With r2SCAN+SOC, we obtain for CaPPt3 (I4mm) a density of states N(E) averaged over approximately E_F ± 0.4 eV of 0.471 states/eV per atom. Calculations on a neutral Ni vacancy (next to 8 Al) in IrPt2Ni3Al6 (P4mm) (48-atom cell) with DFT-r2SCAN yield a mean radial displacement of the defect's first coordination shell (positive outward) of -0.070 Å and a largest host-atom relaxation distance of 0.269 Å. Calculations on the V_Mn^{×} defect (next to 4 Co and 4 Mn) in CoInMn2 (F-43m) (32-atom cell, from the pure elements) with PET-OMat-S (machine-learned potential) yield an energy of formation of 1.45 eV. With revTPSS, we obtain for BCCr4 (Fdd2) a density of states N(E) averaged over approximately E_F ± 0.4 eV of 0.773 states/eV per atom. With HSEsol, we obtain for a film with its surfaces parallel to the (10-10) planes of Mn3Sn (about 9 Å thick) a magnetic moment per atom of 2.72 μ_B/atom. With r2SCAN+rVV10, we obtain for the V_Cu^{×} defect in CuHf2InO6 (R3) (70-atom cell) a M_tot per cell of 1 μ_B and a largest atomic spin magnetic moment of 0.156 μ_B. With MACE-MPA-0 (machine-learned potential), we obtain for As8Hf2Ni3Zr2 (P-4m2) a C44 of 81.76 GPa and a Poisson's ratio ν_H in the Hill approximation of 0.307. Calculations on the (11-20) face of Ge3HfLa (P63/mmc) (6.4 Å film) with PET-MAD-S 1.6 (machine-learned potential) yield a specific surface energy of 1.32 J m-2. Calculations on the (110) surface of SnPtO4 (I41md) (9.3 Å film) with DFT-PBEsol yield a computed E_g of 0.28 eV. With vdW-DF2, we obtain for the (11-20) face of C2SSbZr4 (P-6m2) (8.5 Å film) (remark: doubtful: it includes the strain energy of another functional's geometry) a specific surface energy of 1.58 J m-2. With LAK, we obtain for AlV3Zr2 (R-3m) a density of states N(E) averaged over approximately E_F ± 0.4 eV of 1.467 states/eV per atom. Calculations on the O_C defect in C2La3N3Rh2 (I4/mmm) (1 in 10) with SOGGA yield a density of states N(E) averaged over approximately E_F ± 0.4 eV of 0.286 states/eV per atom. Calculations on Al6P5As (C2) with PET-OMAD-S (machine-learned potential) yield a transverse acoustic velocity v_T in polycrystalline form of 3.991 km/s and a θ_D from elastic constants of 481.1 K. Calculations on the (110) face of MoNb (Pm-3m) (13.6 Å film) with DFT-r2SCAN yield an average nearest-neighbor distance of 2.744 Å, a vertical distance between the film's topmost and bottommost nuclei of 11.26 Å and a minimum nearest-neighbour distance of 2.727 Å. With DFT-HSE06, we obtain for BaGe2Pd (R-3m) a computed E_g of 0.00 eV. With DFT-HSE06, we obtain for the (010) face of As2CrMo (Pmc21) (12.5 Å film) a density of states N(E) averaged over approximately E_F ± 0.2 eV of 0.391 states/eV per atom. With r2SCAN+D3(BJ)-ATM, we obtain for Ag substituting for Ca (4-fold site) in Ca2LaTaO6 (Pc) (1 in 8) a M_tot per cell of 1 μ_B and a largest atomic spin magnetic moment of 0.387 μ_B. Calculations on the (100) surface of W6Mo (Fmmm) (7.9 Å film) with DFT (LDA) yield a vacuum work function of 4.61 eV. With TM, we obtain for Bi substituting for Ge (site 1 of 2) in Pd2Ge (P31m) (1 in 9) a density of states N(E) averaged over approximately E_F ± 0.4 eV of 0.220 states/eV per atom. With DFT-HSE06, we obtain for alpha-cesium antimony chloride (P-3m1) a computed widest gap in the density of states around E_F of 2.985 eV and a computed energy gap between occupied and unoccupied states of 2.985 eV. Measurements on it find an optical gap of 3.09 eV (powder). With DFT-PBEsol, we obtain for GaInSb2 (Pmc21) a θ_D from elastic constants of 214.2 K. Calculations on the V_Sn^{×} defect in CuNb2Sn (P4/mmm) (32-atom cell) with DFT-HSE06 yield a density of states N(E) averaged over approximately E_F ± 0.4 eV of 0.426 states/eV per atom. With DFT-PBEsol, we obtain for BCoCr (Fmmm) a magnetic moment per atom of 0.28 μ_B/atom. Calculations on the Ti_Si^{×} defect (next to 4 Mo, 2 Si and 4 Ti) in Mo4Si5Ti2 (C2/c) (44-atom cell, from the pure elements) with DFT-PBEsol (remark: doubtful: it relaxed to a cell whose proportions differ from the given one's by over 8%) yield an energy of formation of 1.88 eV.